Calculated properties

## CoNi3GeSi3 (#6), at 3 GPa
PW91 results
density of states within about 0.2 eV of the Fermi energy: 0.268 states/eV per atom

## Al2NP (#115)
PET-OMAD-S (machine-learned potential) results
bulk modulus K: 123 GPa

## Ge2As2Te5 (P-3m1), +1% uniaxial strain along [11-20]
GLLB-SC results
calculated bandgap: 0.52 eV

## WMo2S4Se2 (#156), uniaxial strain ε = +1.5% along [1-100]
GGA-PBE results
calculated bandgap: 0.44 eV

## ScTaO4 (Cmc21), +2% biaxial strain in the (001) plane
GGA-PBEsol results
calculated bandgap: 3.12 eV

## Zr2Ge2TeO (P4mm)
MACE-MPA-0 (machine-learned potential) results
remark: without LO-TO splitting
maximum zone-center phonon frequency (no LO-TO splitting): 296 cm⁻¹

## NaNO2 (#44), under +3% shear between [001] and [100]
GW (G₀W₀@PBE) results
calculated minimum direct energy gap: 6.678 eV
experiment: unstrained NaNO2 (Imm2): optical gap = 3.14 eV (293.15 K, optical absorption edge)

## D022 VNi3 (I4/mmm), at 6 GPa
GGA-PBEsol results
density of states within about 0.2 eV of the Fermi energy: 0.648 states/eV per atom
average vF: 2.775 10⁵ m/s